{"formula": "Fe1 Pd1 Pt1 Ta1", "sg": "I4̄m2", "case": "+1% (001) biaxial strain", "xc": "HSEsol", "theoretical band gap [eV]": 0.00}
{"formula": "Ge1 Pt1 Si1 Zr1", "sg": "Pmn2₁", "xc": "hybrid DFT (HSE06)", "theoretical band gap [eV]": 0.00}
{"formula": "As3 Ga3 In1 N1", "sg": "Pm", "case": "uniaxial strain ε = +1.2% along [001]", "xc": "DFT-PBEsol", "theoretical band gap [eV]": 0.00}
{"formula": "Cd5 S3 Se2", "sg": "I4̄m2", "case": "uniaxial strain ε = -2% along [001]", "xc": "hybrid DFT (HSE06)", "theoretical band gap [eV]": 1.78}
{"formula": "Ca3 Ga1 O1", "sg": "Pm3̄m", "xc": "hybrid DFT (HSE06)", "theoretical band gap [eV]": 0.00}
{"formula": "Mo3 Nb2 Ta1", "sg": "P4/mmm", "xc": "DFT (r2SCAN)", "theoretical band gap [eV]": 0.00}
{"formula": "C1 F1 K1 O3 Sr1", "sg": "P6̄m2", "case": "-3% (0001) biaxial strain", "xc": "HSE06@PBE", "theoretical band gap [eV]": 6.05, "experimental value": "unstrained C1 F1 K1 O3 Sr1 (P-6m2): optical gap 6.36 eV (single crystal, UV transmission cut-off wavelength)"}
{"formula": "Al2 As1 In3 N4", "sg": "R3m", "case": "-2% (101̄0) biaxial strain", "xc": "WC", "theoretical band gap [eV]": 0.00}
{"formula": "Ba3 In2 O5 Se1", "sg": "P4/mmm", "xc": "evGW@r²SCAN", "theoretical band gap [eV]": 2.27}
{"formula": "Hg2 Mg1 S6 Zn3", "sg": "P3m1", "case": "at 1 GPa", "xc": "evGW0@r²SCAN", "theoretical band gap [eV]": 1.98}
{"formula": "Ag1 Pd2 Sc3", "sg": "P4/mmm", "xc": "hybrid DFT (HSE06)", "theoretical band gap [eV]": 0.00}
{"formula": "Ac3 Cs2 K1 Te6", "sg": "C2/m", "xc": "r²SCAN+D3(BJ)-ATM", "theoretical band gap [eV]": 2.25}
{"formula": "Ag2 Mg1 S4 Si1", "sg": "I4̄2m", "xc": "hybrid DFT (HSE06)", "theoretical band gap [eV]": 2.67}
{"formula": "Al2 In1 P3", "sg": "P6₃22", "xc": "DFT (LDA)", "theoretical band gap [eV]": 0.00}
{"formula": "Rb4IBr3F4", "sg": "Amm2", "xc": "DFT-PBEsol", "theoretical band gap [eV]": 1.96}
{"formula": "Bi2 Rb1 S4 Tl1", "sg": "C2", "case": "with the lattice vectors of CsRbBi₂S₄", "xc": "TASK", "theoretical band gap [eV]": 2.92}